As measured, NiI2 (R-3m) has a = 3.892 Å (CdCl2 type). OFR2 predicts that CdCl2-type NiI$_2$ (R$\bar{3}$m) has a lattice constant a of 3.894 Å and a lattice constant c of 19.993 Å.
Experimentally, MnB2 (P6/mmm) has a formation enthalpy of -63.4 kJ/mol (at 298 K, by high-temperature solution calorimetry). AM05 gives AlB2-type MnB2 (P6/mmm) an energy of formation of -0.4 eV per atom.
In the lab, Ba (Im-3m) shows a Debye temperature of 110 K (approximate value). r2SCANh predicts that Ba (Im-3m) has a Debye temperature of 107 K.
Experiment gives CeO2 (Fm-3m) an electronic permittivity of 5.31 (single crystal, transmissivity and reflectivity). PBE+D3 gives fluorite CeO$_2$ an electronic permittivity of 7.78.
HSE06+D3 predicts that tetragonal Na3PS4 (P-421c) (remark: the highest polar mode's) has a TO phonon at Γ of 587 cm⁻¹.
MS2 predicts that hexagonal Laves phase TaFe$_2$ has a volume of 13 Å³ per atom.
In the lab, Rb3Ta2AsS11 (Cc) shows an optical gap of 2.21 eV (powder, electronic absorption spectroscopy). G₀W₀@r2SCAN, plus r2SCAN's shift by spin-orbit coupling gives Rb3Ta2AsS11 (Cc) (on the r2SCAN+rVV10 structure) a calculated least direct gap of 3.36 eV.
r2SCAN meta-GGA gives CaCuP2O7 (P21/c) a spin moment of Cu of 0.72 μB.
Experiment gives Rh2S3 (Pbcn) a volume of 15.54 Å³/atom (diffraction). optB88-vdW gives orthorhombic Rh$_2$S$_3$ (Pbcn) a volume of 16 Å³ per atom.
In the lab, ZrCo (Pm-3m) shows a formation enthalpy of -71.6 kJ/mol (298 K, direct synthesis calorimetry). RPBE gives B2 ZrCo an energy of formation of -0.3 eV per atom.
Experiment gives MnPt (P4/mmm) a volume of 14.66 Å³/atom (diffraction). r2SCAN0 gives tetragonal MnPt (P4/mmm) a volume of 15 Å³ per atom.
HSEsol gives Ni3(BO3)2 (Pnnm) (remark: in its own antiferromagnetic order) a net moment of 0.0 μB per atom.